Simulation summary

DFT-HSE06 run on Sc4AsS4 (C2/m, No. 12) finished: volume = 20.3 Å³/atom
DFT-PBEsol run on ordered AlP0.5As0.5 (R3m, No. 160) (remark: doubtful: it relaxed to a cell whose proportions differ from the given one's by over 8%) finished: computed band gap = 1.25 eV
rVV10 run on C28H26N4S4 (P-1, No. 2), pressure: 4.5 GPa (remark: doubtful: the cell isn't fully relaxed) finished: lowest optical phonon at the zone centre (negative if imaginary) = 51.69 cm⁻¹
DFT-HSE06 run on RhInCu2 (Pmm2, No. 25) finished: lowest optical phonon at the zone centre (negative if imaginary) = 68.05 cm⁻¹
PBEsol+DMFT run on Li4FeP2 (Immm) finished: largest lasting moment of a d shell in the paramagnet = 3.875 μB, largest instantaneous moment of a d shell = 3.927 μB
PET-OMAD-S (machine-learned potential) run on YIn2Hf3C5N (P1, No. 1) finished: formation energy = -0.21 eV/atom
rVV10 run on phenanthrene (C14H10), pressure: 1 GPa (remark: without LO-TO splitting) finished: highest zone-center phonon = 3142 cm-1 [experimental value: C14H10 (P21) at ambient pressure: highest zone-centre phonon = 3088 cm⁻¹ (295 K, Raman scattering)]
r²SCAN+D3(BJ) run on La2InTe (Pmmm, No. 47) finished: computed band gap = 0.00 eV
MS-B86bl run on CsCl-type RhIn (Pm-3m, No. 221), uniaxial strain ∥ [111]: +0.5% finished: volume = 16.5 Å³/atom [experimental value: unstrained RhIn (Pm-3m): volume = 16.32 Å³/atom (diffraction)]
LAK run on RbAgC2N2 (R-3m) finished: median energy of the optical transitions = 9.043 eV
DFT-HSE06 run on Cd5ZnS4Te2 (P3m1, No. 156) finished: formation energy = -0.65 eV/atom
DFT-PBEsol run on Sr2Cu2MgO2Se2 (I4/mmm, No. 139) finished: electron effective mass = 0.18 m_e
DFT-r2SCAN run on KNi2Sb2P2 (Immm, No. 71), [010]–[001] shear strain: +4.5% finished: mean distance to the nearest neighbour = 2.463 Å, shortest distance from Sb to its first shell of neighbours = 2.508 Å, longest distance from Sb to its first shell of neighbours = 2.604 Å
DFT-r2SCAN run on Ta2IrNi8 (C2/m, No. 12) finished: volume = 12.0 Å³/atom
DFT-PBEsol run on HfZrAsP (P-6m2) (remark: without LO-TO splitting) finished: highest zone-center phonon = 390 cm-1
DFT-HSE06 run on LaSc2Si4 (Immm), -1.5% biaxial strain in the (001) plane finished: density of states within about 0.2 eV of the Fermi level = 0.310 states/eV per atom